Within r2SCAN meta-GGA, a Cd atom occupying a Pd lattice site (Cd_Pd) (site 2 of 3) in Pd5Zr3 (space group P4/mmm) (1 in 20) is found to have a lattice constant a of 3.469 Å, a lattice constant c of 11.78 Å, a mean distance from the doped site to its 10 nearest neighbours of 2.880 Å and a change in volume per atom of 0.894 %. In experiments on Ga2Se2Te (I41md), a = 7.261, c = 10.72 Å (diffraction). Within r2SCAN meta-GGA, Ga2Se2Te (space group I41md) is found to have a lattice constant a of 7.339 Å, a lattice constant c of 10.82 Å, a density of 4.845 g/cm³, a mean distance to the nearest neighbour of 2.454 Å and a mean distance from Se to its 3 nearest neighbours of 2.459 Å. A Se atom occupying a N lattice site (Se_N) in Zr2Hf2CN (space group Cmmm) (1 in 4) was studied in r2SCAN meta-GGA, where its lattice constant a equals 7.729 Å, its lattice constant b equals 7.818 Å, its lattice constant c equals 3.389 Å, its mean distance from the doped site to its 6 nearest neighbours equals 2.513 Å and its change in volume per atom equals 5.212 %. Within r2SCAN meta-GGA, substitutional Pd (Pd_Mo) in bcc Mo (1 in 32) is found to have a lattice constant a of 3.149 Å, a mean distance from the doped site to its 8 nearest neighbours of 2.783 Å and a change in volume per atom of -0.140 %. Co5RhRu2 (space group P3m1) was studied in r2SCAN meta-GGA, where its lattice constant a equals 2.604 Å and its lattice constant c equals 16.35 Å. CuAg7 (space group Fm-3m) was studied in GGA-PBEsol, where its lattice constant a equals 8.014 Å. MgSnO2 (space group Ama2) was studied in HSE06 hybrid DFT, where its lattice constant a equals 8.141 Å, its lattice constant b equals 7.315 Å, its lattice constant c equals 9.339 Å, its density equals 4.180 g/cm³, its mean distance to the nearest neighbour equals 2.016 Å and its shortest distance between two atoms equals 1.974 Å. A W atom occupying a Hf lattice site (W_Hf) in Ga3Co4Hf (space group P4/mmm) (1 in 4) was studied in r2SCAN meta-GGA, where its lattice constant a equals 4.135 Å, its lattice constant c equals 5.815 Å, its mean distance from the doped site to its 14 nearest neighbours equals 2.683 Å and its change in volume per atom equals 0.444 %. Within r²SCAN+D3(BJ), an As atom occupying a S lattice site (As_S) (site 6 of 6) in ReMo3S6Te2 (space group P1) (1 in 12) is found to have a lattice constant a of 3.245 Å, a lattice constant b of 5.609 Å, a lattice constant c of 13.44 Å, a mean distance from the doped site to its 3 nearest neighbours of 2.544 Å and a change in volume per atom of 0.448 %. A Rb atom occupying a Ba lattice site (Rb_Ba) (site 1 of 2) in TaGaBa4O8 (space group Cmmm) (12.5% Rb) was studied in r2SCAN meta-GGA, where its lattice constant a equals 5.732 Å, its lattice constant b equals 13.37 Å, its lattice constant c equals 5.744 Å, its mean distance from the doped site to its 9 nearest neighbours equals 2.916 Å and its change in volume per atom equals 0.305 %. Within r2SCAN meta-GGA, a Mn atom occupying a Co lattice site (Mn_Co) in Al3Co2 (space group I4/mmm) (1 in 10) is found to have a lattice constant a of 2.948 Å, a lattice constant c of 14.28 Å, a mean distance from the doped site to its 8 nearest neighbours of 2.566 Å and a change in volume per atom of 1.932 %. NiPt5Fe4 (space group P4/mmm) was studied in r2SCAN meta-GGA, where its lattice constant a equals 2.726 Å and its lattice constant c equals 18.49 Å.